## SnMoS₄ [P-6m2], (0001) biaxial strain, ε = -2.4%
r2SCAN+rVV10 results
cell volume per atom: 19.4 A^3/atom

## Ru₃Rh [Pm-3m], (110) biaxial strain, ε = +2%
PET-MAD-S 1.6 (machine-learned potential) results
cell volume per atom: 14.0 A^3/atom

## rock-salt magnesium oxide, +3% [111] uniaxial strain
PBE results
cell volume per atom: 9.8 A^3/atom
lab value: unstrained MgO (Fm-3m): volume = 9.34 Å³/atom (diffraction)

## HfZr₂TaO₈ [P-4m2], (100) biaxial strain, ε = -2%
PBEsol results
cell volume per atom: 10.5 A^3/atom

## ordered InSe₀.₂₅S₀.₇₅ [P3m1]
r2SCAN+D3(BJ) results
cell volume per atom: 27.2 A^3/atom

## Ca3RuCrO6 [C2/c]
PBE+U results
cell volume per atom: 12.5 A^3/atom

## L12 AuPd3 [Pm-3m]
PET-OMAD-S (machine-learned potential) results
cell volume per atom: 15.1 A^3/atom

## Pb₃Ge₂Se₅ [R-3m], at p = 1 GPa
PBE results
cell volume per atom: 26.5 A^3/atom

## RuNbO4 [Cmmm], +3.6% uniaxial strain along [100]
LDA results
cell volume per atom: 10.9 A^3/atom

## double perovskite Bi₂CrFeO₆
PBE+U results
cell volume per atom: 12.7 A^3/atom

## Mg3Zn5O8 [Cm], -1.5% uniaxial strain along [100]
rigid-ion Morse (force field) results
cell volume per atom: 11.7 A^3/atom

## MgTlH3 [Pm-3m], +1% biaxial strain in the (110) plane
PET-OMAD-S (machine-learned potential) results
cell volume per atom: 12.7 A^3/atom

## L12 Ag₃In
r²SCAN results
cell volume per atom: 18.4 A^3/atom
lab value: volume = 17.79 Å³/atom (diffraction)

## HfPN₃ [Amm2]
AM05 results
cell volume per atom: 14.2 A^3/atom

## rhombohedral yttrium oxyfluoride, starting from the R-3m structure
PBEsol results
cell volume per atom: 12.8 A^3/atom
lab value: volume = 13.10 Å³/atom (diffraction)

## sodium plumbite [P2₁2₁2₁]
PBEsol results
cell volume per atom: 16.7 A^3/atom

## MnFe₂Ni₂ [I4mm], -1% [001] uniaxial strain
MEAM (force field) results
cell volume per atom: 11.6 A^3/atom

## Li₂BiNbO₆ [Amm2]
PET-OMat-S (machine-learned potential) results
cell volume per atom: 15.5 A^3/atom

## trinickel aluminide [Fm-3m], at p = 6 GPa
PBEsol results
cell volume per atom: 10.6 A^3/atom

## SiPCl [P1]
PBE+D3(BJ) results
remark: doubtful: it relaxed to a cell whose proportions differ from the given one's by over 8%
cell volume per atom: 25.5 A^3/atom

## ordered SnS₀.₅Se₀.₅ [R-3m]
PBE results
cell volume per atom: 26.4 A^3/atom

## Ga3AlAs3Bi [Amm2]
PET-OMAD-S+D3(BJ) (machine-learned potential) results
cell volume per atom: 24.0 A^3/atom

## Sr₃Zr₂O₇ [I4/mmm]
PBEsol results
cell volume per atom: 14.8 A^3/atom

## ordered ZnS₀.₆Se₀.₄ [I-4m2]
PBEsol results
cell volume per atom: 20.5 A^3/atom

## PtNi₃Ge₄ [Pm]
PBEsol results
cell volume per atom: 13.9 A^3/atom

## La₂FeGaO₆ [R-3]
CHGNet 0.3.0 (machine-learned potential) results
remark: not the ground state
cell volume per atom: 12.3 A^3/atom

## defect stannite zinc thiogallate
PET-OMAD-S (machine-learned potential) results
cell volume per atom: 20.3 A^3/atom

## cubic spinel germanium nitride, (001) biaxial strain, ε = +1.5%
PBE+D3(BJ) results
cell volume per atom: 10.4 A^3/atom

## Y₂PTe₂S [P-3m1], at p = 2 GPa
r²SCAN results
cell volume per atom: 24.0 A^3/atom

## ordered Sn₀.₅Ge₀.₅Se [Pmc2₁], -1.5% [100] uniaxial strain
LDA results
cell volume per atom: 23.4 A^3/atom

## ordered Sn₀.₅Ge₀.₂₅Si₀.₂₅O₂ [I-4]
rigid-ion Morse (force field) results
cell volume per atom: 10.5 A^3/atom

## vanadium(V) oxide [I4/mmm]
PBE results
cell volume per atom: 15.6 A^3/atom
lab value: V2O5 (Pmmn): volume = 12.65 Å³/atom (diffraction)